Computed values

InTa3Bi5 (space group P6/mmm, hexagonal) (-1% biaxial strain in the (10-10) plane) was studied in GGA-PBEsol, where its average volume per atom equals 28 Å³/atom.
Within HSE06, LuVO3 perovskite (at 5 GPa) is found to have a highest spin magnetic moment among all atomic sites of 1.849 μB. In experiments on LuVO3 (Pnma) at ambient pressure, the ordered moment is 1.2 μB (single crystal, for V, single-crystal neutron diffraction and spherical neutron polarimetry).
Within HSE06, TlCdCrI6 (space group P312) (remark: doubtful: it includes the strain energy of another functional's geometry) is found to have a formation energy from the elements of -0.7 eV per atom.
Cs6TaNbSe8 (space group P-43m) was studied in r²SCAN, where its CBM effective mass equals 0.97 m0.
Within GGA-PBEsol, filled skutterudite LaOs4As12 (at 3 GPa) is found to have an average volume per atom of 18 Å³/atom.
Au7AgPdSn3 (space group Imm2, orthorhombic) was studied in optB88-vdW (remark: doubtful: it includes the strain energy of another functional's geometry), where its formation energy from the elements equals -0.1 eV per atom.
Within GGA-PBEsol, Sc2CoAlGe (space group C2/m, monoclinic) is found to have a formation energy from the elements of -0.7 eV per atom.
B19 WIr (+1.2% uniaxial strain along [001]) was studied in OFR2, where its D(E) averaged from about 0.2 eV below to about 0.2 eV above E_F equals 0.654 states/eV per atom.
Within GGA-PBEsol, Hf2MnIr2NiAl2 (space group P-4m2, tetragonal) is found to have a D(E) averaged from about 0.2 eV below to about 0.2 eV above E_F of 0.524 states/eV per atom, a VRH shear modulus G of 84.46 GPa, a VRH Young's modulus of 223.1 GPa, an elastic modulus C11 of 334.2 GPa, an elastic modulus C12 of 122.7 GPa and an elastic modulus C13 of 167.1 GPa.
Hf3VO8 (space group P-4m2, tetragonal) was studied in TPSS, where its magnetic moment per atom equals 0.1 μB/atom.
Within TASK, Kr (space group P63/mmc) (at 1.5 GPa) is found to have a CBM effective mass of 0.45 m0. When Kr (solid, Fm-3m) at ambient pressure is measured, the electron mass is 0.5 m_e (from Wannier series of methyl iodide impurity, impurity absorption spectra).
Within HSE06, PbSn2Mg2Te5 (space group I4mm, tetragonal) (+3% uniaxial strain along [110], other dimensions held) is found to have a computed minimum direct band gap of 0.924 eV, a strain energy per atom of 8.242 meV/atom and a uniaxial stress σ (positive in tension) of 2.720 GPa.